cubic ReO3 (No. 221), +0.5% axial strain in the [111] direction by DFT (r2SCAN) -> cell volume per atom 13 Å^3/atom [experiment: unstrained ReO3 (Pm-3m): volume 13.02 Å³/atom (diffraction)]
Ca1 Cu2 Se4 Si1 (No. 121) by r²SCANh -> cell volume per atom 23 Å^3/atom